Simulation summary

Compound	Space group	System	Functional	Remark	Result	experiment
Ba2SrIrO6	C2/m	-	PBEsol+SOC	-	largest spin moment on one atom 1.109 μB; largest orbital moment on one atom, in size 0.117 μB	-
MgCoCrS4	Imma	-	PBEsol+SOC	-	largest spin moment on one atom 2.822 μB; largest orbital moment on one atom, in size 0.020 μB	-
CrN2	P-6m2	(11-20) surface, 5.4 Å film	r²SCAN+rVV10	doubtful	largest spin moment on one atom 2.533 μB	-
CaV2O4	I41/amd	-	optPBE-vdW	-	largest spin moment on one atom 1.689 μB	CaV2O4 (antiferromagnetic low-temperature phase, P21/c): ordered moment = 1.06 μB (for V, neutron powder diffraction)
SnS2	I41/amd	Ge substituting for S, 1 in 16	LDA	-	largest spin moment on one atom 0.000 μB	-
LaFeF6	Fm-3m	-	HSE12	-	largest spin moment on one atom 4.418 μB	-
4Hb-TaS2	P63/mmc	Gd at the Ta position (Gd_Ta) (site 2 of 2), 6.25% Gd	HSEsol	-	largest spin moment on one atom 7.040 μB	-
In2Al5As6Sb	Cm	neutral As vacancy (site 1 of 6), 42-atom cell	EV93	-	largest spin moment on one atom 0.077 μB	-
ZnCrAlS4	Imma	-	PBEsol	-	largest spin moment on one atom 2.727 μB	-
CaMnF6	C2/m	(010) surface, 11.4 Å film	r2SCAN	doubtful: the result may have an error that comes from the set-up or the analysis	largest spin moment on one atom 2.546 μB	-
Pb13SbSn2S16	P1	-	TM	doubtful	largest spin moment on one atom 0.018 μB	-
PdCuBr6	C2/m	atomically thin sheet, 1 layer	rVV10	-	largest spin moment on one atom 0.433 μB	-
CaV2O5	Pmmn	-	Hartree-Fock	not the ground state	largest spin moment on one atom 1.090 μB	-
KZnB3O6	P-1	Bi at the Zn position (Bi_Zn), 1 in 4	vdW-DF2	doubtful: differences from other cells or methods may come from unequal k-meshes, smearings or other settings	largest spin moment on one atom 0.396 μB	-
Cd4MnS4Se	I-4	(100) surface, 13.8 Å film	HISS	-	largest spin moment on one atom 4.546 μB	-
H6PNO4	I-42d	Ge at the P position (Ge_P), 1 in 4	rSCAN	doubtful: the cell's symmetry or starting geometry may have kept it from a lower structure	largest spin moment on one atom 0.210 μB	-
Co3B2O6	Pnnm	-	SOGGA11	not the ground state	largest spin moment on one atom 2.653 μB	-
Nd2O2S	P-3m1	-	MS0	-	largest spin moment on one atom 2.544 μB	-
GdPdBi	F-43m	-	HSE06	-	largest spin moment on one atom 7.079 μB	-
MnPt2Se6	C2/m	-	HLE16	-	largest spin moment on one atom 4.050 μB	-
Ni4ZnO5	Immm	(001) surface, 14.6 Å film	r2SCAN	not the ground state	largest spin moment on one atom 1.695 μB	-
Ba8AgAs5	I-4	Ge substituting for As (site 1 of 2), 20% Ge	optB88-vdW	doubtful: differences from other cells or methods may come from unequal k-meshes, smearings or other settings	largest spin moment on one atom 0.248 μB	-
Sr4MoAlO8	Cmmm	neutral Mo self-interstitial (Mo_i), 28-atom cell	r²SCAN+D3(BJ)	doubtful: differences from other cells or methods may come from unequal k-meshes, smearings or other settings	largest spin moment on one atom 2.168 μB	-
FeSeO4	Pmn21	(100) surface, 11.9 Å film	PBEsol	not the ground state	largest spin moment on one atom 3.465 μB	-
RbMnCl3	P4/mbm	-	HSE06	not the ground state	largest spin moment on one atom 4.510 μB	RbMnCl3 (phase not stated): ordered moment = 4.2 μB (for Mn, 4.2 K, from (102) magnetic line, neutron diffraction)
CoGeO3	C2/c	(001) surface, 4.9 Å film	GAM	-	largest spin moment on one atom 2.608 μB	-
Cs2UBr6	Fm-3m	-	r2SCAN	-	largest spin moment on one atom 2.128 μB	-
HfCrS2Te2	P2/m	atomically thin sheet, 1 layer	HSE06	-	largest spin moment on one atom 3.050 μB	-
M-type TbTaO4	-	-	r2SCAN	-	largest spin moment on one atom 5.904 μB	ordered moment = 7.5 μB (monoclinic fergusonite (M), for Tb, 1.5 K, powder neutron diffraction)
ScInMn2O6	R3	-	GAM	-	largest spin moment on one atom 4.264 μB	-
Cs2OsCl6	Fm-3m	(111) surface, 11.7 Å film	HSE06	-	largest spin moment on one atom 1.625 μB	-
CuVO3	Cm	(010) surface, 7.8 Å film	vdW-DF2	-	largest spin moment on one atom 0.000 μB	-